Computed values

Task: estimate the r2SCAN meta-GGA result for KTaP2 (I-42d).
Answer: electron band mass 0.72 m_e

Q: What does r2SCAN meta-GGA give for AlB2-type CrB2 (P6/mmm) (+0.75% shear strain between [1-100] and [11-20])?
A: The average distance from each atom to its closest neighbor is 1.910 angstrom, the shortest Cr nearest-neighbour distance is 2.297 angstrom and the maximum first-shell Cr–neighbour separation r_max is 2.306 angstrom.

Task: estimate the HSE06 hybrid DFT result for Zr2CoNi (P2_1/m) (pressure: 12 GPa).
Answer: N(E) within ~0.2 eV of EF 0.574 states/eV per atom

Task: estimate the MACE-MPA-0 (machine-learned potential) result for dimolybdenum nitride (R-3m) (pressure: 4 GPa).
Answer: volume 11.7 Å3/atom
When Mo2N (I41/amd) at ambient pressure is measured, the volume is 11.76 Å³/atom (diffraction).

Q: What does r2SCAN meta-GGA give for ZnGa7 (Fm-3m)?
A: The ΔHf is 0.14 eV per atom.

Task: estimate the HSE06+D3(BJ) result for Sn2S3Te (Pmn21).
Answer: calculated band gap Eg 0.30 eV

Task: estimate the HSE06+D3(BJ) result for SO2 (C2/c) (remark: doubtful: it relaxed to a cell whose proportions differ from the given one's by over 8%).
Answer: volume 13.7 Å3/atom
In the lab, SO2 (Aea2) shows a volume of 18.45 Å³/atom (143 K, diffraction).

Task: estimate the HSE06 hybrid DFT result for BaHgAsH (P4/nmm) (-1.5% biaxial strain in (001), no Poisson relaxation) (remark: doubtful: it relaxed to a cell whose proportions differ from the given one's by over 8%; without LO-TO splitting).
Answer: highest phonon wavenumber at q = 0 (without LO–TO splitting) 791 1/cm

Task: estimate the r2SCAN meta-GGA result for CuSi2P3 (Imm2) (-3% (100) biaxial strain).
Answer: lowest zone-center optical phonon frequency (negative if imaginary) 85.96 1/cm, direction-averaged lattice contribution to the thermal conductivity at room temperature 35.34 W/m-K and κl,avg (300 K, no isotope scattering) 36.01 W/m-K

Task: estimate the DFT (PBEsol) result for Sc2TiRh3 (Cmmm).
Answer: N(E) within ~0.2 eV of EF 0.735 states/eV per atom

Task: estimate the DFT (PBEsol) result for C3Si5 (R3m).
Answer: lowest zone-center optical phonon frequency (negative if imaginary) 98.81 1/cm

Task: estimate the rVV10 result for Ga2Al2Te3S3 (Cm).
Answer: lowest zone-center optical phonon frequency (negative if imaginary) 30.36 1/cm